Simulation summary

Q: What does LDA give for cubic perovskite BaTiO₃?
A: The volume per atom is 12.2 Å^3/atom.
Measurements on it find a volume of 12.86 Å³/atom (diffraction).